Simulation summary

According to HSE06+D3, YLuH2ClI3 in P3m1 (1 + 1 superlattice) has a hole effective mass (harmonic mean over directions) of 1.236 mₑ. At the mTASK level, Ba2CuAs in Fm-3m, No. 225 shows a hole effective mass (harmonic mean over directions) of 0.311 mₑ. According to rev-vdW-DF2, SnSe in P21/m (remark: doubtful: the gap is so narrow that the bands may be inverted) has a hole effective mass (harmonic mean over directions) of 0.080 mₑ. Experimentally, SnSe (orthorhombic, Pnma) has a hole mass of 0.15 m_e (density-of-states). According to DFT-r2SCAN, ScInN2 in P-4m2, No. 115 (superlattice period 1 + 1) has a hole effective mass (harmonic mean over directions) of 1.121 mₑ, an isotropic shear modulus μ (Hill approximation) of 47.64 GPa, a Young's modulus (Voigt–Reuss–Hill average) of 128.6 GPa, a VRH Poisson's ratio of 0.350, an isotropic aggregate VP of 6.319 km/s and a polycrystalline transverse sound velocity of 3.035 km/s. At the MS2 level, Sn2Sb2O4ICl in Amm2, No. 38 shows a hole effective mass (harmonic mean over directions) of 1.728 mₑ. At the DFT-PBEsol level, GeSi3 in I-42d, No. 122 shows a hole effective mass (harmonic mean over directions) of 0.187 mₑ. At the DFT (LDA) level, hexagonal zinc(II) sulfide shows a hole effective mass (harmonic mean over directions) of 0.412 mₑ. In the lab, it shows a hole mass of 0.49 m_e (in the basal plane, top). According to DFT-PBEsol, wurtzite-derived Mg2SbN3 has a hole effective mass (harmonic mean over directions) of 0.457 mₑ. According to DFT-PBEsol, Al2Te3 in I41md has a hole effective mass (harmonic mean over directions) of 0.372 mₑ and a median optical transition energy of 4.432 eV. According to MS-B86bl, ZnHfO3 in R3c has a hole effective mass (harmonic mean over directions) of 2.817 mₑ. According to BLYP, Ti2Ru3Bi2 in R3m, No. 160 has a hole effective mass (harmonic mean over directions) of 0.691 mₑ. At the DFT-PBEsol level, CsScO2 in R-3m, No. 166 shows a hole effective mass (harmonic mean over directions) of 0.972 mₑ, an isotropic shear modulus μ (Hill approximation) of 57.82 GPa, a Young's modulus (Voigt–Reuss–Hill average) of 146.1 GPa, a second-order elastic constant C11 of 222.7 GPa, a second-order elastic constant C12 of 67.74 GPa and a second-order elastic constant C13 of 35.04 GPa. According to DFT-r2SCAN, ZnCd5S2Te4 in P3m1, No. 156 has a hole effective mass (harmonic mean over directions) of 0.298 mₑ. According to LAK, In2NbVO8 in C2/m (2 + 2 superlattice) has a hole effective mass (harmonic mean over directions) of 1.762 mₑ. At the LMBJ level, CdSiP2 in I-42d shows a hole effective mass (harmonic mean over directions) of 0.398 mₑ. As measured, CdSiP2 (I-42d) has a hole mass of 0.7 m_e (chalcopyrite). At the DFT-PBEsol level, Mg2TiGeO6 in Amm2 (2 + 2 superlattice) shows a hole effective mass (harmonic mean over directions) of 0.933 mₑ. At the OFR2 level, Ag2AlGaO4 in P-6m2, No. 187 (superlattice period 2 + 2) shows a hole effective mass (harmonic mean over directions) of 1.212 mₑ. At the DFT-PBEsol level, Cu2C2N2SeS in Pc (2 + 2 superlattice) shows a hole effective mass (harmonic mean over directions) of 0.557 mₑ, an isotropic shear modulus μ (Hill approximation) of 16.40 GPa, a Young's modulus (Voigt–Reuss–Hill average) of 44.51 GPa, a VRH Poisson's ratio of 0.357, an isotropic aggregate VP of 4.667 km/s and a polycrystalline transverse sound velocity of 2.203 km/s. According to TM, Cd3MgSe2S2 in R3m, No. 160 (superlattice period 2 + 2) has a hole effective mass (harmonic mean over directions) of 0.383 mₑ. At the DFT-r2SCAN level, Al2NbVO8 in Pmma (2 + 2 superlattice) shows a hole effective mass (harmonic mean over directions) of 1.595 mₑ. According to DFT-r2SCAN, BiSbTe2Se2 in C2/m, No. 12 (superlattice period 2 + 2) (remark: doubtful) has a hole effective mass (harmonic mean over directions) of 0.275 mₑ. According to SCAN+rVV10, NbSe2H in R3m, No. 160 has a hole effective mass (harmonic mean over directions) of 1.043 mₑ. According to r²SCAN+D3(BJ), Mg4ZnHgAs4 in P3m1, No. 156 (superlattice period 1 + 1) has a hole effective mass (harmonic mean over directions) of 0.308 mₑ and a median optical transition energy of 3.628 eV. At the DFT-PBEsol level, KInAs in C2/m, No. 12 shows a hole effective mass (harmonic mean over directions) of 0.717 mₑ.